{"compound": "magnesite (MgCO3)", "space_group": "R-3c", "method": "PBE+D3(BJ)", "theoretical minimum direct band gap [eV]": 5.671}
{"compound": "4H hexagonal silver", "system": "-4.5% biaxial strain in the (0001) plane", "method": "DFT (PBEsol)", "basal-plane ρλ [10⁻¹⁶ Ω m²]": 7.822, "ρ × λ parallel to the c axis [10⁻¹⁶ Ω m²]": 8.802, "average in-plane normal stress (+ tensile, − compressive) [GPa]": -15.01}
{"compound": "cubic Laves phase ZrW2", "method": "DFT (PBEsol)", "formation energy per atom [eV atom⁻¹]": -0.14}
{"compound": "RhIrAgCu", "space_group": "P3m1", "method": "DFT (PBEsol)", "Debye characteristic temperature from elastic data [K]": 337.4}
{"compound": "L12 LaTl3", "space_group": "Pm-3m", "method": "DFT (PBE)", "atomic volume [Å3/atom]": 29.5}
{"compound": "AuCuIn", "space_group": "F-43m", "method": "DFT (PBEsol)", "lowest Γ-point phonon frequency excluding acoustic modes (imaginary reported as negative) [cm-1]": 116.4}
{"compound": "Ba2NF", "space_group": "R-3m", "method": "DFT (PBEsol)", "remark": "without LO-TO splitting", "highest Γ-point phonon frequency [cm-1]": 389}
{"compound": "wurtzite AlN", "space_group": "P63mc", "system": "-1% biaxial strain in the (0001) plane", "method": "HSE06@PBE", "theoretical minimum direct band gap [eV]": 5.747, "measured": "unstrained AlN (wurtzite, P63mc): band gap = 6.2 eV (300 K, direct)"}
{"compound": "SrPd2Si2", "space_group": "I4/mmm", "method": "DFT (PBEsol)", "bulk modulus B0 [GPa]": 103}
{"compound": "aluminum", "space_group": "Fm-3m", "method": "PW91", "electronic density of states near the Fermi level (within about 0.2 eV) [states/eV per atom]": 0.389, "⟨vF⟩ [10⁵ m/s]": 15.01, "polarization-averaged intraband plasma energy [eV]": 12.52, "orientation-averaged ρλ product [10⁻¹⁶ Ω m²]": 4.985, "measured": "plasma energy = 14.8 eV, product of resistivity and mean free path = 7.6 10⁻¹⁶ Ω m² (single crystal, by Fuchs' model, residual resistivity against thickness)"}
{"compound": "NbFeSb", "space_group": "F-43m", "method": "DFT-LDA", "remark": "without LO-TO splitting", "highest Γ-point phonon frequency [cm-1]": 276}
{"compound": "L12 ScGa3", "system": "-2.25% biaxial strain in the (111) plane", "method": "PET-OMAD-S (machine-learned potential)", "atomic volume [Å3/atom]": 16.1, "measured": "unstrained ScGa3 (Pm-3m): volume = 17.17 Å³/atom (diffraction)"}
{"compound": "Sc2Ge", "space_group": "P63/mmc", "method": "PET-OMAD-S (machine-learned potential)", "lowest Γ-point phonon frequency excluding acoustic modes (imaginary reported as negative) [cm-1]": 127.2}
{"compound": "AgMo", "space_group": "P4/nmm", "method": "DFT (PBEsol)", "electronic density of states near the Fermi level (within about 0.2 eV) [states/eV per atom]": 0.781}
{"compound": "Au2BiSn", "space_group": "P-6m2", "method": "DFT (PBE)", "electronic density of states near the Fermi level (within about 0.2 eV) [states/eV per atom]": 0.460}
{"compound": "In2ScN3", "space_group": "P-3m1", "method": "PET-OMat-S (machine-learned potential)", "lowest Γ-point phonon frequency excluding acoustic modes (imaginary reported as negative) [cm-1]": 101.7}
{"compound": "CaGa2", "space_group": "R-3m", "system": "on the lattice of CaSi2", "method": "DFT (PBEsol)", "avg. NN distance rNN [Å]": 2.670, "⟨d⟩ from the Ga site to its 3 NNs [Å]": 2.517}
{"compound": "matlockite PbFCl", "method": "PET-OMAD-S (machine-learned potential)", "atomic volume [Å3/atom]": 19.9, "measured": "volume = 20.31 Å³/atom (diffraction)"}
{"compound": "antifluorite rubidium selenide", "system": "-0.75% biaxial strain in the (001) plane", "method": "HSE06@PBE", "theoretical VBM–CBM gap [eV]": 2.66}
{"compound": "rock-salt ZnTe", "space_group": "Fm-3m", "method": "optB86b-vdW", "electronic density of states near the Fermi level (within about 0.4 eV) [states/eV per atom]": 0.478, "ΔE relative to the WZ phase [meV per atom]": 225.9}
{"compound": "AlB2-type vanadium diboride", "method": "DFT (PBEsol)", "basal-plane ρλ [10⁻¹⁶ Ω m²]": 7.581, "ρ × λ parallel to the c axis [10⁻¹⁶ Ω m²]": 6.304}
{"compound": "YPd2Sn", "space_group": "Fm-3m", "method": "DFT (PBEsol)", "atomic volume [Å3/atom]": 18.7, "measured": "volume = 18.96 Å³/atom (diffraction)"}
{"compound": "B1 zirconium nitride", "system": "+2.4% biaxial strain in the (001) plane", "method": "DFT (PBE)", "theoretical VBM–CBM gap [eV]": 0.00, "measured": "unstrained ZrN (NaCl type, Fm-3m): band gap = 0 eV (a metal, no gap)"}
{"compound": "TiAg3", "space_group": "P4/mmm", "method": "MACE-MPA-0 (machine-learned potential)", "remark": "without LO-TO splitting", "highest Γ-point phonon frequency [cm-1]": 190}